Calculated properties

When an In_Zn center (next to 2 Cu, 4 Ir and 6 Zn) in Ir2CuZn5 (I4/mmm) (1 in every 20 substituted) is calculated with TM, the average DOS within approximately ±0.4 eV of the Fermi level is 0.370 states/eV per atom.
When a Sc_Mo center (site 2 of 2) in WTiMo2S8 (Pmm2) (1 in every 4 substituted) is calculated with rVV10, the average DOS within approximately ±0.4 eV of the Fermi level is 0.306 states/eV per atom.
We ran HSE06+D3(BJ) on a Sb_Se center (site 2 of 4) in Ta2WMoSe8 (P-6m2) (1 in every 32 substituted) (remark: doubtful: the cells may differ in a second way, such as a distortion that only some of them made, so their differences needn't come from the stated change) and found that its average DOS within approximately ±0.4 eV of the Fermi level is 0.344 states/eV per atom.
When NbAu2 (P6/mmm) is calculated with HSE12, the average DOS within approximately ±0.4 eV of the Fermi level is 0.232 states/eV per atom.
We ran HSE03 on AgS2 (Pa-3) and found that its average DOS within approximately ±0.4 eV of the Fermi level is 0.398 states/eV per atom.
When HfTiAs (I4/mmm) is calculated with SCAN+rVV10, the average DOS within approximately ±0.4 eV of the Fermi level is 0.505 states/eV per atom.
We ran PBEsol on a Bi_Nb center (next to 3 C) in Nb4Al2CN (P-3m1) (1 in every 16 substituted) and found that its average DOS within approximately ±0.4 eV of the Fermi level is 0.458 states/eV per atom.
We ran rev-vdW-DF2 on a v_Zn^0 center (12-fold site) in AuAg5Zn6 (P-1) (24-site supercell) (remark: doubtful: the k-mesh, or the interpolation on it, may be too coarse) and found that its average DOS within approximately ±0.4 eV of the Fermi level is 0.268 states/eV per atom.
We ran PBEsol on SrPt2Si (P6222) and found that its average DOS within approximately ±0.4 eV of the Fermi level is 0.387 states/eV per atom, its isotropic shear modulus μ (Hill approximation) is 38.27 GPa, its polycrystalline Young's modulus (Hill) is 104.1 GPa, its second-order elastic constant C11 is 175.5 GPa, its second-order elastic constant C12 is 97.49 GPa and its second-order elastic constant C13 is 109.2 GPa.
When β-Ti3Au (Pm-3n) is calculated with TASK, the average DOS within approximately ±0.4 eV of the Fermi level is 0.877 states/eV per atom.
We ran LDA on a Ge_In center in AuCu4In (F-43m) (1 in every 4 substituted) and found that its average DOS within approximately ±0.4 eV of the Fermi level is 0.352 states/eV per atom.
We ran optB88-vdW on a vanadium-on-molybdenum substitution in Ta2WMo (Fm-3m) (1 in every 8 substituted) and found that its average DOS within approximately ±0.4 eV of the Fermi level is 0.809 states/eV per atom.
When a v_Ni^0 center (14-fold site) in YFe4Ni8 (C2/m) (26-site supercell) is calculated with HSE06, the average DOS within approximately ±0.4 eV of the Fermi level is 0.255 states/eV per atom, the spin polarisation near the Fermi level is -7.62 %, the cell spin magnetic moment is 34.8 μ_B and the maximum atom-resolved spin moment is 3.290 μ_B.
When Y2RhAl8 (P4/mmm) is calculated with HISS, the average DOS within approximately ±0.4 eV of the Fermi level is 0.236 states/eV per atom.
When LaPtBi (P63mc) is calculated with HSE06, the average DOS within approximately ±0.4 eV of the Fermi level is 0.244 states/eV per atom.
When a Ni_Pt center in Zr3Pt2AuAl3 (P31m) (1 in every 6 substituted) is calculated with HISS, the average DOS within approximately ±0.4 eV of the Fermi level is 0.366 states/eV per atom.
When ScZr3Ru4 (R-3m) is calculated with HSE06, the average DOS within approximately ±0.4 eV of the Fermi level is 0.233 states/eV per atom.
We ran r2SCAN on MoPt4Ni3 (C2/m) and found that its average DOS within approximately ±0.4 eV of the Fermi level is 1.056 states/eV per atom, its spin polarisation near the Fermi level is -31.01 % and its maximum atom-resolved spin moment is 0.975 μ_B.
When a Pd_Pt center in FeCo2PtNi4 (P4/mmm) (1 in every 4 substituted) is calculated with r²SCAN+rVV10, the average DOS within approximately ±0.4 eV of the Fermi level is 0.740 states/eV per atom, the spin polarisation near the Fermi level is -63.95 %, the cell spin magnetic moment is 41.28 μ_B and the maximum atom-resolved spin moment is 3.144 μ_B.
We ran r2SCAN on a Mg_Zn center in Sr2Ag3Zn (Fmmm) (1 in every 6 substituted) and found that its average DOS within approximately ±0.4 eV of the Fermi level is 0.498 states/eV per atom.
We ran r2SCAN on USbTe (P4/nmm) and found that its average DOS within approximately ±0.4 eV of the Fermi level is 0.890 states/eV per atom, its spin polarisation near the Fermi level is 76.60 % and its maximum atom-resolved spin moment is 2.569 μ_B. In experiments on it, the ordered moment is 1.93 μB (tetragonal P4/nmm, single crystal, for U, magnetization).
When a v_Ca^0 center in SrCaAg2 (Pmma) (32-site supercell) is calculated with r²SCAN+D4+SOC, the average DOS within approximately ±0.4 eV of the Fermi level is 0.532 states/eV per atom.
When a Co_Pt center in Fe4Pt (I4/m) (1 in every 5 substituted) is calculated with r²SCAN+rVV10, the average DOS within approximately ±0.4 eV of the Fermi level is 0.493 states/eV per atom, the spin polarisation near the Fermi level is -46.74 %, the cell spin magnetic moment is 60.6 μ_B and the maximum atom-resolved spin moment is 2.979 μ_B.
When MgPt7 (Fm-3m) is calculated with HSE06, the average DOS within approximately ±0.4 eV of the Fermi level is 0.845 states/eV per atom.
When a B_C center (site 2 of 7) in Sn2Si6C7Ge (Cm) (1 in every 14 substituted) is calculated with HSE06 (remark: doubtful: the cell isn't fully relaxed), the average DOS within approximately ±0.4 eV of the Fermi level is 0.017 states/eV per atom.
When Bi substituting for W in δ-WN (P-6m2) (1 in 18) is calculated with PBEsol (remark: doubtful: the cell isn't fully relaxed), the average DOS within approximately ±0.4 eV of the Fermi level is 0.411 states/eV per atom.
When Sr2RhPt3Si4 (P-4m2) is calculated with BEEF-vdW, the average DOS within approximately ±0.4 eV of the Fermi level is 0.483 states/eV per atom.
We ran HSE06 on GeSe (P63/mmc) and found that its average DOS within approximately ±0.4 eV of the Fermi level is 0.111 states/eV per atom.
When a Ni_Pt center in Y3IrPtAgIn3 (P3) (1 in every 6 substituted) is calculated with LDA, the average DOS within approximately ±0.4 eV of the Fermi level is 0.565 states/eV per atom.
We ran LDA on AgGa7 (Fm-3m) (remark: doubtful) and found that its average DOS within approximately ±0.4 eV of the Fermi level is 0.411 states/eV per atom.
When a Mg_Si center in FeB-type TiSi (Pnma) (12.5% Mg-doped) is calculated with r2SCAN, the average DOS within approximately ±0.4 eV of the Fermi level is 0.516 states/eV per atom.
When a S_N center in Hf4BN2 (Cmcm) (1 in every 12 substituted) is calculated with r2SCAN, the average DOS within approximately ±0.4 eV of the Fermi level is 0.334 states/eV per atom.